Simulation summary

wurtzite-derived BeCN2 by r²SCAN → mean atomic volume 6.1 Å³ per atom
U2TaC3 (space group No. 194) by r²SCAN → mean atomic volume 13.5 Å³ per atom
KLaZr2S6 (space group No. 12) by r²SCAN → mean atomic volume 30.4 Å³ per atom
LaMnSbN (space group No. 129) by r2SCAN+rVV10 → mean atomic volume 22.1 Å³ per atom
Mn6P2Se3 (space group No. 160) by r²SCAN → mean atomic volume 18.2 Å³ per atom
Mn2Co3NiSi2 (space group No. 132) by r²SCAN → mean atomic volume 11.1 Å³ per atom
K2Be5H12 (space group No. 1), spin-unpolarized by r²SCAN → mean atomic volume 10.8 Å³ per atom
Li3FeF6 (space group No. 148) by r2SCAN+rVV10 → mean atomic volume 10.2 Å³ per atom
CaLuIr4B4 (space group F222) by r²SCAN → mean atomic volume 14.5 Å³ per atom
LaYMgHfO6 (space group No. 4) by r²SCAN → mean atomic volume 12.6 Å³ per atom
WMnFe (space group No. 74) by r²SCAN → mean atomic volume 12.6 Å³ per atom
CaNi2As2 (space group P4/nmm) by r²SCAN → mean atomic volume 16.2 Å³ per atom
MgZn2MnO4 (space group No. 156) by r2SCAN+U+rVV10 → mean atomic volume 12.1 Å³ per atom
ThReSi3 (space group I4mm) by r²SCAN → mean atomic volume 18.4 Å³ per atom
CsLiFe2O4 (space group Pma2) by r²SCAN → mean atomic volume 15.6 Å³ per atom
Cr3Co3GaAs2 (space group P-62m) by GGA-PBE → mean atomic volume 13.1 Å³ per atom
Mg2NiRh4PtB2 (space group No. 127) by r²SCAN → mean atomic volume 12.7 Å³ per atom
Co2P (space group No. 225), spin-unpolarized by r²SCAN → mean atomic volume 11.1 Å³ per atom; vs experiment: Co2P (Pnma): volume = 10.92 Å³/atom (diffraction)
BeCrN2 (space group No. 186) by r²SCAN → mean atomic volume 7.6 Å³ per atom
KGdPt3Sn (space group No. 160) by r²SCAN → mean atomic volume 20.4 Å³ per atom
OsBe2 (space group No. 189) by r²SCAN → mean atomic volume 10.8 Å³ per atom
RbCuS2 (space group Cmcm) by r²SCAN → mean atomic volume 32.0 Å³ per atom
MnReF6 (space group R-3) by r2SCAN+U → mean atomic volume 14.1 Å³ per atom
Sc2MgPt2 (space group No. 127) by r²SCAN → mean atomic volume 19.0 Å³ per atom
CaAlSiH (space group No. 156) by r2SCAN+rVV10 → mean atomic volume 17.3 Å³ per atom
BaGaSi (space group No. 187) by r²SCAN → mean atomic volume 26.7 Å³ per atom
Li2Ba3C6S4 (space group No. 166) by r2SCAN+rVV10 → mean atomic volume 19.9 Å³ per atom
LaMg3Sb3 (space group R3m) by r2SCAN+rVV10 → mean atomic volume 30.7 Å³ per atom
rutile IrO2 by r2SCAN+rVV10 → mean atomic volume 10.5 Å³ per atom; vs experiment: volume = 10.68 Å³/atom (diffraction)
CaLa2NiO6 (space group No. 14) by GGA-PBE → mean atomic volume 13.1 Å³ per atom
ScP3O9 (space group No. 9) by r2SCAN+rVV10 → mean atomic volume 12.9 Å³ per atom; vs experiment: ScP3O9 (I-43d): volume = 14.33 Å³/atom (diffraction)
BiSbIBr (space group No. 12) by r2SCAN+rVV10 → mean atomic volume 35.8 Å³ per atom